Formula & Symmetry & Case & Method & Remark & Result & expt. \\
\hline
LiKH2O2 & P-4m2, No. 115 & - & DFT-PBEsol & - & computed band gap 3.3 eV & - \\
GeSiO4 & Cmmm, No. 65 & sheared by +4.5% between the [001] and [010] axes & DFT-r2SCAN & - & energy relative to the unstrained cell 9.306 meV/atom; shear stress 7.769 GPa & - \\
MgS3 & P-421m, No. 113 & - & PET-OMat-S (machine-learned potential) & doubtful: it relaxed to a cell whose proportions differ from the given one's by over 8% & lowest optical phonon at the zone centre (negative if imaginary) 71.53 cm⁻¹ & - \\
Mg3PbSe2Te2 & R3m, No. 160 & - & PET-MAD-S 1.6 (machine-learned potential) & - & elastic constant C44 33.31 GPa; Poisson's ratio (Hill average) 0.253; longitudinal speed of sound in a polycrystal 4.023 km/s; transverse speed of sound in a polycrystal 2.313 km/s; elastic Debye temperature 259.8 K & - \\
boron arsenide (BAs) & P63/mmc, No. 194 & uniaxial [11-20] strain of +3% & rev-vdW-DF2 & without LO-TO splitting & highest zone-center phonon 797 cm-1 & unstrained BAs (zinc blende, F-43m): highest zone-centre phonon 698 cm⁻¹ (single crystal, 294 K, Raman spectroscopy) \\
RuHfSr2O6 & C2/m, No. 12 & - & DFT-r2SCAN & - & density of states within about 0.2 eV of the Fermi level 0.271 states/eV per atom; spin polarisation near the Fermi level -100 %; largest spin moment on one atom 1.475 μB & - \\
Cd2Hg2O3S & P4/mmm, No. 123 & - & DFT-PBE & - & density of states within about 0.2 eV of the Fermi level 0.144 states/eV per atom & - \\
ScNi2Si2 & I4/mmm & - & DFT-r2SCAN & - & density of states within about 0.2 eV of the Fermi level 0.642 states/eV per atom & - \\
Ga3P2As & I-4m2, No. 119 & constrained to the In3P2As lattice & GFN1-xTB (tight binding) & - & elastic constant C44 28.29 GPa; Poisson's ratio (Hill average) 0.144; longitudinal speed of sound in a polycrystal 4.207 km/s; transverse speed of sound in a polycrystal 2.714 km/s; elastic Debye temperature 295.4 K & - \\
fluorite calcium fluoride & - & - & DFT-r2SCAN & - & static dielectric constant 7 & static permittivity 6.8 (fluorite) \\
B20 osmium monosilicide & - & - & DFT-r2SCAN & doubtful & electron effective mass 2.31 m_e & - \\
FeCo & R-3m, No. 166 & - & DFT-r2SCAN & - & density of states within about 0.2 eV of the Fermi level 0.760 states/eV per atom; mean Fermi velocity 3.533 10⁵ m/s; spin polarisation near the Fermi level -67.91 %; largest spin moment on one atom 2.769 μB & FeCo (Pm-3m): ordered moment 2.8 μB (for Fe, ordered alloy, approximate, neutron diffraction and magnetization) \\
Cs2NaLaCl6 & P4/mmm & - & HSE06@PBE & - & computed smallest direct gap 5.361 eV & - \\
PaCl4 & I41/amd & on the lattice of PaBr4 & DFT-PBEsol & - & lowest optical phonon at the zone centre (negative if imaginary) 35.60 cm⁻¹ & - \\
thortveitite-type indium germanate & C2/m, No. 12 & uniaxial ε_[001] = +2.4%, ε⊥ = 0 & HSEsol & - & computed band gap 3.5 eV & unstrained In2Ge2O7 (C2/m): band gap 4.43 eV \\
GeSn4C & P3m1, No. 156 & - & PET-OMAD-S (machine-learned potential) & - & volume 26 Å³/atom & - \\